DFT results

With mBJ, we obtain for CuFeSe2 (copper iron diselenide) (P-42m) (r2SCAN-optimized structure) a calculated Eg (direct) of 0.78 eV.
Calculations on ZrAu2 (I4/mmm) with r2SCAN+D3 (remark: in its own antiferromagnetic order) yield a net magnetization of 0.00 Bohr magnetons per atom.
With PBE+D3, we obtain for nine-layer rhombohedral barium ruthenium trioxide a formation energy per atom of -1.87 eV/atom.
Calculations on MoF5 (molybdenum(V) fluoride) (C2/m) with PBE+D3 (remark: D3 may have made this false) yield a spin magnetic moment of Mo of 0.44 μB.
Calculations on γ-titanium monoaluminide (P4/mmm) with r2SCAN+rVV10 yield a lattice parameter a of 2.805 Å and a c-axis length of 4.065 Å. In experiments on TiAl (tetragonal P4/mmm), a = 2.831, c = 4.067 Å (phase in multiphase Ta-doped Ti-Al alloy, XRD Rietveld refinement).
With vdW-DF-cx, we obtain for tetragonal Mn2B (I4/mcm) a volume per atom of 8.6 Å^3/atom. Experimentally, it has a volume of 9.29 Å³/atom (diffraction).
Calculations on NaYbP2S6 (P-1) with HSE06 yield a calculated Eg (direct) of 1.63 eV.
With r2SCAN, we obtain for rhombohedral titanium(III) fluoride (R-3c) a spin magnetic moment of Ti of 0.72 μB.
Calculations on alpha-trilithium borate with r2SCAN yield an ε∞ of 2.54.
Calculations on Zr2InC MAX phase with BEEF-vdW yield an isotropic modulus of rigidity of 83.6 GPa, a Young's modulus of a randomly oriented polycrystal of 203 GPa, an isotropic transverse contraction ratio of 0.212, a single-crystal elastic constant C11 of 248 GPa, a single-crystal elastic constant C12 of 60.8 GPa and a single-crystal elastic constant C13 of 56.4 GPa.
With optB86b-vdW, we obtain for Ni2P (P-62m) a formation energy per atom of -0.49 eV/atom. Experiment gives it a formation enthalpy of -44 kcal/mol, or -0.636 eV/atom (298 K).
With HSE06, we obtain for beta-iron monoboride a net magnetization of 1.44 Bohr magnetons per atom. Experimentally, it has a saturation moment per atom of 0.56 μB (extrapolated to 0 K).